First-principles data

1. NbO$_5$V (space group Ama2), +3.6% biaxial strain in the (001) plane: r2SCAN (remark: without LO-TO splitting) ω$_{max}$(Γ) 1043 cm^-1
2. HgSe$_2$Te$_3$Zn$_4$ (space group R3m), +2.4% uniaxial strain along [11-20]: PBEsol (remark: without LO-TO splitting) ω$_{max}$(Γ) 215 cm^-1
3. TiTaCo2Si2 (space group Amm2), -3.6% biaxial strain in the (010) plane, other dimensions held: PET-OMat-S (machine-learned potential) (remark: without LO-TO splitting) ω$_{max}$(Γ) 454 cm^-1
4. AlMg$_2$NbO$_6$ (space group I4/m): r2SCAN (remark: without LO-TO splitting) ω$_{max}$(Γ) 924 cm^-1
5. AgBHg$_2$Se$_4$ (space group I-4), +1.6% biaxial strain in the (001) plane, other dimensions held: r2SCAN (remark: without LO-TO splitting) ω$_{max}$(Γ) 509 cm^-1
6. F$_6$NaRh (space group R-3): SevenNet-0 (machine-learned potential) (remark: doubtful: it relaxed to a cell whose proportions differ from the given one's by over 8%; without LO-TO splitting) ω$_{max}$(Γ) 598 cm^-1
7. CaGaSrZn (space group F-43m): HSEsol (remark: without LO-TO splitting) ω$_{max}$(Γ) 166 cm^-1
8. GaAl2N3 (space group P4/nmm), +1.2% biaxial strain in the (110) plane: r2SCAN (remark: without LO-TO splitting) ω$_{max}$(Γ) 807 cm^-1
9. PbS$_4$Sr$_2$ (space group P2$_1$/m), on the lattice of Sr2GeS4: PBEsol (remark: without LO-TO splitting) ω$_{max}$(Γ) 360 cm^-1
10. CsLuGaF7 (space group Amm2): r2SCAN (remark: without LO-TO splitting) ω$_{max}$(Γ) 566 cm^-1
11. AgHgLiS$_4$Si (space group I-4): HSE06 (remark: without LO-TO splitting) ω$_{max}$(Γ) 525 cm^-1
12. Rh3Sn (space group I4/mmm), -3% biaxial strain in the (100) plane, other dimensions held: PBEsol (remark: without LO-TO splitting) ω$_{max}$(Γ) 265 cm^-1
13. Be$_3$CdTe$_7$Zn$_3$ (space group R3m): r2SCAN (remark: without LO-TO splitting) ω$_{max}$(Γ) 482 cm^-1
14. PtSn$_2$Te$_6$ (space group P-3m1): rev-vdW-DF2 (remark: without LO-TO splitting) ω$_{max}$(Γ) 155 cm^-1
15. NaAuF2 (space group P63/mmc): PET-MAD-S 1.6 (machine-learned potential) (remark: without LO-TO splitting) ω$_{max}$(Γ) 375 cm^-1
16. In$_4$Rh$_3$ (space group R-3m): MACE-MPA-0 (machine-learned potential) (remark: without LO-TO splitting) ω$_{max}$(Γ) 175 cm^-1
17. SiO2 (space group P6322), +1.6% uniaxial strain along [0001]: PBEsol (remark: without LO-TO splitting) ω$_{max}$(Γ) 1206 cm^-1; vs lab value: unstrained SiO2 (P42/mnm): highest zone-centre phonon = 966.2 cm⁻¹ (Raman)
18. CuGaHg$_2$STe$_3$ (space group Cm), +3.6% biaxial strain in the (001) plane, other dimensions held: PET-OMAD-S+D3(BJ) (machine-learned potential) (remark: without LO-TO splitting) ω$_{max}$(Γ) 271 cm^-1
19. AgInSe$_4$Zn$_2$ (space group I-42m), -4.5% biaxial strain in the (001) plane, other dimensions held: r2SCAN (remark: without LO-TO splitting) ω$_{max}$(Γ) 252 cm^-1
20. Al$_4$As$_4$GaP (space group Imm2), at 1.5 GPa: PBEsol (remark: without LO-TO splitting) ω$_{max}$(Γ) 434 cm^-1
21. AlV$_2$ (space group Cmcm), +3% biaxial strain in the (010) plane: r2SCAN (remark: without LO-TO splitting) ω$_{max}$(Γ) 383 cm^-1
22. CNNbZr (space group P4/mmm): LDA (remark: without LO-TO splitting) ω$_{max}$(Γ) 612 cm^-1
23. YTaO$_4$ (yttrium tantalate) (space group C2/m): PBEsol (remark: without LO-TO splitting) ω$_{max}$(Γ) 842 cm^-1; vs lab value: YTaO4 (C2/c): highest zone-centre phonon = 825 cm⁻¹ (powder, Raman at room temperature)
24. AgCd$_2$InS$_4$ (space group I-42m): LDA (remark: without LO-TO splitting) ω$_{max}$(Γ) 317 cm^-1
25. 27R-SiC (space group R3m), -1.5% uniaxial strain along [1-100]: PBEsol (remark: without LO-TO splitting) ω$_{max}$(Γ) 946 cm^-1; vs lab value: unstrained SiC (3C (zinc blende), F-43m): highest zone-centre phonon = 797.5 cm⁻¹ (292 K, FTIR reflectance)
26. As$_2$BaHfRu (space group I-4m2): PBEsol (remark: without LO-TO splitting) ω$_{max}$(Γ) 240 cm^-1
27. Ta5Co (space group Cmmm): HSEsol (remark: without LO-TO splitting) ω$_{max}$(Γ) 216 cm^-1
28. Tl4As3Bi (space group P-43m): PBEsol (remark: without LO-TO splitting) ω$_{max}$(Γ) 170 cm^-1
29. BaYZn$_4$ (space group Immm), on the lattice of CaYZn4: MACE-MPA-0 (machine-learned potential) (remark: without LO-TO splitting) ω$_{max}$(Γ) 180 cm^-1
30. Mg3Pd6Ag2Au (space group C2/m), +0.8% biaxial strain in the (001) plane: PBEsol (remark: without LO-TO splitting) ω$_{max}$(Γ) 254 cm^-1
31. F$_6$PdRu (space group R-3), +1% biaxial strain in the (0001) plane: r2SCAN (remark: without LO-TO splitting) ω$_{max}$(Γ) 579 cm^-1
32. wolframite-type gallium tantalate (space group P2/c), -2.4% biaxial strain in the (001) plane: r2SCAN (remark: without LO-TO splitting) ω$_{max}$(Γ) 875 cm^-1